Calculated properties

[r2SCAN+rVV10] YAuO2(SeO4) (P-1): mean atomic volume = 13.9 A^3/atom
[r2SCAN+rVV10] In2AlBr6 (P-4): mean atomic volume = 34.0 A^3/atom
[r2SCAN+rVV10] Mg2FeH4 (Cmcm): mean atomic volume = 8.9 A^3/atom
[r2SCAN+rVV10] IrSeI (Pnma): mean atomic volume = 24.9 A^3/atom
[r2SCAN+rVV10] RbLi2I3 (P-4m2): mean atomic volume = 35.2 A^3/atom
[r2SCAN+U] Li2NiTiO4 (I4/mmm), no spin: mean atomic volume = 8.3 A^3/atom
[r2SCAN+D4] CN2S2Cl2 (Cmme): mean atomic volume = 20.3 A^3/atom
[r²SCAN] KHgCd (Pnma): mean atomic volume = 30.8 A^3/atom
[r2SCANh] Lu2BiO4Br (P4mm): mean atomic volume = 16.7 A^3/atom
[r²SCAN] Ba2GdUO6 (Fm-3m): mean atomic volume = 17.1 A^3/atom
[r²SCAN] SrZn5 (P6/mmm): mean atomic volume = 18.2 A^3/atom [expt.: SrZn5 (Pnma): volume 19.59 Å³/atom (diffraction)]
[r²SCAN] LuMnNi4 (F-43m): mean atomic volume = 13.2 A^3/atom
[r²SCAN] Ti3Ni4 (R-3): mean atomic volume = 12.8 A^3/atom [expt.: volume 13.03 Å³/atom (293 K, diffraction)]
[r²SCAN] LiFeSi (P2_1/m): mean atomic volume = 13.6 A^3/atom
[GGA-PBE] CrSI (P4_2/mmc): mean atomic volume = 24.8 A^3/atom
[GGA-PBE] dicalcium plumbide (Pnma): mean atomic volume = 33.1 A^3/atom
[GGA-PBE] copper disulfide (P-42_1m): mean atomic volume = 23.4 A^3/atom [expt.: CuS2 (P21): volume 15.46 Å³/atom (293 K, diffraction)]
[r2SCAN+rVV10] scheelite-type PWO: mean atomic volume = 14.8 A^3/atom [expt.: volume 15.28 Å³/atom (diffraction)]
[r²SCAN] Ti4CoBi2 (I4/mcm): mean atomic volume = 19.3 A^3/atom
[r2SCAN+U] Rb2AgFeCl6 (Fm-3m): mean atomic volume = 26.2 A^3/atom
[r2SCAN+rVV10] KTlHg3Se4 (C2/m): mean atomic volume = 28.7 A^3/atom
[r²SCAN] NaMo6Se2S6 (R-3): mean atomic volume = 19.5 A^3/atom
[r²SCAN] sodium scandium tetrafluoride (P1): mean atomic volume = 10.6 A^3/atom [expt.: NaScF4 (P31): volume 12.50 Å³/atom (293 K, diffraction)]
[r²SCAN] CaPbEu2Se4 (Pmmm): mean atomic volume = 28.5 A^3/atom